PBEsol gives the (11-20) surface plane of rhombohedral AlGa<sub>3</sub>As<sub>3</sub>Sb (space group R3m) (6.1 Å film) (remark: doubtful: the gap is so narrow that the bands may be crossed or inverted) a computed smallest valence-to-conduction band gap at the same k-point of 0.267 eV. LDA predicts that the (311) surface plane of cubic CaF<sub>2</sub> (space group Fm-3m) (8.2 Å film) has a computed smallest valence-to-conduction band gap at the same k-point of 5.598 eV. In the lab, bulk CaF2 (Fm-3m) shows a smallest direct gap of 12.1 eV (far-UV reflectance).